crystal; symmetry; system; experiment; theory; volume [Å^3/atom]
RuNi₃Si₈; Cmmm; -; -; GFN1-xTB (tight binding); 15.2
Ta₂MoSi₆; C222; -; -; r²SCAN; 14.1
scandium aluminate; R3c; -1% strain applied along the [1-100] axis; unstrained ScAlO3 (Pnma): volume 9.30 Å³/atom (diffraction); GGA-PBEsol; 9.7
InGaAlN3; Cm; +3% biaxial strain in the (001) plane; -; PET-OMat-S+D3(BJ) (machine-learned potential); 12.9
HfTi2V3N6; C2/m; +1% uniaxial strain along [001]; -; r²SCAN; 9.5
In₂B₅P₇; R3m; -; -; PET-OMAD-S (machine-learned potential); 14.7
TaNbC₂; P-6; under 10 GPa pressure; -; AM05; 11.5
Ta8CN7; Pm; +3% uniaxial strain along [100]; -; GGA-PBEsol; 12.9
Ag; Fm-3m; at 6 GPa; Ag (Fm-3m) at ambient pressure: volume 17.06 Å³/atom (diffraction); SCC-DFTB (tight binding); 18.3
low quartz (silica); -; -; volume 13.03 Å³/atom (diffraction); CHGNet 0.3.0 (machine-learned potential); 13.8
InGaO₃; R32; -; InGaO3 (P63/mmc): volume 11.42 Å³/atom (diffraction); SevenNet-l3i5 (machine-learned potential); 11.6
GeSi₂O₆; C2; -; -; rigid-ion Morse (force field); 13.7
pyrite-type titanium dioxide; Pa-3; -; TiO2 (P42/mnm): volume 10.40 Å³/atom (diffraction); RPBE; 10.0
Ga3Al2Sb5; R3m; +3% biaxial strain in the (0001) plane; -; GGA-PBE; 31.5
Be₃InPAs₂; P-6m2; -; -; GGA-PBE; 17.3
Mn₂Pt₃Si₂; Pbam; -; -; GGA-PBE; 15.2
cubic BTO; Pm-3m; -1.2% strain applied along the [110] axis; unstrained BaTiO3 (Pm-3m): volume 13.61 Å³/atom (diffraction); GGA-PBEsol; 12.4
Ag₂InGaS₄; I-4; -2.4% strain applied along the [001] axis; -; PET-OMat-S (machine-learned potential); 23.5
zinc-blende indium antimonide; F-43m; -0.8% strain applied along the [111] axis; unstrained InSb (F-43m): volume 33.85 Å³/atom (diffraction); RPBE; 37.7
WZ gallium arsenide; -; -; GaAs (F-43m): volume 22.59 Å³/atom (diffraction); GGA-PBEsol; 23.0
CoNiCu; Fmm2; -; -; PET-OMat-S (machine-learned potential); 11.2
Hf6GaSn; P-6m2; -; -; GGA-PBE; 21.0
Co₂OS; P-4m2; alternating spin-up and spin-down (110) planes; -; GGA-PBE; 12.1
spinel cobalt chromite; Fd-3m; under biaxial strain of -1.6% in the (001) plane; unstrained CoCr2O4 (Fd-3m): volume 10.34 Å³/atom (diffraction); rigid-ion Morse (force field); 10.4